cobalt nickel silicide (Co$_{2}$Ni$_{4}$Si$_{3}$) (Pnma) | r²SCAN, at 300 K with vibrations | equilibrium volume at 300 K (r2SCAN + phonons) 10.75 A^3/atom
BaO (barium monoxide) (F$\bar{4}$3m) | r²SCAN, at 300 K with vibrations | equilibrium volume at 300 K (r2SCAN + phonons) 26.16 A^3/atom
OsBa$_{2}$O$_{3}$N (Cmcm) | r²SCAN, at 300 K with vibrations | equilibrium volume at 300 K (r2SCAN + phonons) 15.43 A^3/atom
thallium bismuth oxide (TlBiO$_{4}$) (P2$_{1}$/c) | r²SCAN, at 300 K with vibrations | equilibrium volume at 300 K (r2SCAN + phonons) 14.36 A^3/atom
hafnium titanium arsenide (HfTi$_{4}$As$_{3}$) (Pnma) | r²SCAN, at 300 K with vibrations | equilibrium volume at 300 K (r2SCAN + phonons) 16.70 A^3/atom
SrB$_{2}$O$_{5}$H$_{2}$ (P2$_{1}$) | r²SCAN+rVV10, at 300 K with vibrations | equilibrium volume at 300 K (r2SCAN + phonons) 8.77 A^3/atom
GaAl2V3O12 (C2) | r²SCAN, at 300 K with vibrations | equilibrium volume at 300 K (r2SCAN + phonons) 15.75 A^3/atom
tantalum niobium beryllium boride (TaNb$_{3}$Be$_{4}$B$_{4}$) (P$\bar{6}$m2) | r²SCAN, at 300 K with vibrations | equilibrium volume at 300 K (r2SCAN + phonons) 10.11 A^3/atom
thorium zirconium niobium antimonide (Th$_{2}$ZrNbSb$_{2}$) (Immm) | r²SCAN, at 300 K with vibrations | equilibrium volume at 300 K (r2SCAN + phonons) 26.45 A^3/atom
Cu4PdO5 (P42/m) | r²SCAN, at 300 K with vibrations | equilibrium volume at 300 K (r2SCAN + phonons) 11.19 A^3/atom
Sc$_{3}$Ni$_{5}$Cu$_{7}$Cd$_{3}$ intermetallic (P3m1) | r²SCAN, at 300 K with vibrations | equilibrium volume at 300 K (r2SCAN + phonons) 13.99 A^3/atom
HoIr2 (Fd-3m) | r²SCAN, at 300 K with vibrations | equilibrium volume at 300 K (r2SCAN + phonons) 17.75 A^3/atom [observed: volume = 17.51 Å³/atom (diffraction)]
Tl2HgCd3Te5 (Cm) | r²SCAN+rVV10, at 300 K with vibrations | equilibrium volume at 300 K (r2SCAN + phonons) 34.40 A^3/atom
iron nickel platinum silicide (Fe$_{4}$Ni$_{3}$PtSi$_{16}$) (P4/mmm) | r²SCAN, at 300 K with vibrations | equilibrium volume at 300 K (r2SCAN + phonons) 13.23 A^3/atom
NbTa$_{2}$Zr$_{6}$C$_{2}$N$_{7}$ (P6$_{3}$mc) | r²SCAN, at 300 K with vibrations | equilibrium volume at 300 K (r2SCAN + phonons) 11.77 A^3/atom
BeB$_{2}$O$_{4}$ (Cc) | r²SCAN, at 300 K with vibrations | equilibrium volume at 300 K (r2SCAN + phonons) 7.18 A^3/atom